Computed values

[DFT-PBEsol] barium silver phosphide BaAgP (P6₃/mmc, hexagonal), (112̄0) surface, d_slab = 6.6 Å (remark: doubtful: the gap is so narrow that the bands may be crossed or inverted): computed direct band gap = 0.106 eV
[DFT-PBEsol] intermetallic ScZrPd₄Ga₂ (P6̄m2, hexagonal), Sc_Zr⁰, 32 atoms per supercell, pure elements as reference: ΔE_f = -0.3 eV
[SCAN+rVV10] FeCr2S4 (C2/m) (remark: doubtful: it includes the strain energy of another functional's geometry): ΔE_f = -0.6 eV per atom [lab value: FeCr2S4 (Fd-3m): formation enthalpy = -488.4 kJ/mol (powder, 298.15 K, solid-state galvanic cell EMF)]
[MACE-MPA-0 (machine-learned potential)] Ti6RhNi5 (C2/m): VRH shear modulus G = 29.81 GPa, Young's modulus E in the Hill approximation = 83.45 GPa, isotropic Poisson ratio (VRH) = 0.400, longitudinal wave speed c_L in a polycrystal = 5.099 km s⁻¹, aggregate shear-wave velocity V_S = 2.083 km s⁻¹, θ_D from the mean sound velocity = 292.9 K
[DFT-PBEsol] intermetallic Au₂Cu (I4/mmm, tetragonal), Cd_Au, substituted fraction x = 1/18 (remark: doubtful): substitution energy = -0.2 eV
[r2SCAN+SOC] Ga5Al3N6As2 (P3m1): D(E) averaged from about 0.4 eV below to about 0.4 eV above E_F = 0.089 states/eV per atom
[TASK] Mg3S2Se (Immm), (010) surface, 5.3 Å film: ionization energy = 5.4 eV
[HISS] hafnium titanium vanadium selenide Hf₂TiV₂Se₁₀ (P3̄m1, trigonal): largest local magnetic moment (spin contribution) = 1.921 μB
[rev-vdW-DF2] Ga₃Al₃N₅As (P3m1, trigonal): D(E) averaged from about 0.4 eV below to about 0.4 eV above E_F = 0.141 states/eV per atom
[DFT-PBEsol] YbHg2 (P6/mmm): bulk modulus B = 58 GPa
[DFT-HSE06] strontium tantalum fluoride SrTaF₇ (P2₁/m, monoclinic), (010) surface, d_slab = 10.8 Å: surface energy γ = 0.2 J m-2
[DFT-r2SCAN] MgCd5S6 (R3), neutral F interstitial, 24-atom cell, from the pure elements: ΔE_f = -1.7 eV
[HSE06+D3] HfSHBr (R3m, rhombohedral): computed direct band gap = 3.364 eV, direction-averaged hole mass m_h (harmonic mean) = 0.835 mₑ
[DFT-HSE06] InAl₃As₂Sb₂ (P3m1, trigonal), Sn_As (next to 4 Al), substituted fraction x = 1/8: computed max. energy gap near E_F = 0.738 eV, computed energy separation between the highest filled and lowest empty states = 0.000 eV
[AM05] intermetallic TiAl (010) surface (Pmma, orthorhombic), d_slab = 9.7 Å: D(E) averaged from about 0.2 eV below to about 0.2 eV above E_F = 1.195 states/eV per atom
[MACE-MPA-0 (machine-learned potential)] molybdenum aluminum carbide Mo₂AlC (R3m, rhombohedral): VRH shear modulus G = 95.67 GPa, Young's modulus E in the Hill approximation = 245.3 GPa, elastic stiffness coefficient c11 = 291.7 GPa, elastic stiffness coefficient c12 = 112.0 GPa, elastic stiffness coefficient c13 = 136.0 GPa, elastic stiffness coefficient c33 = 349.1 GPa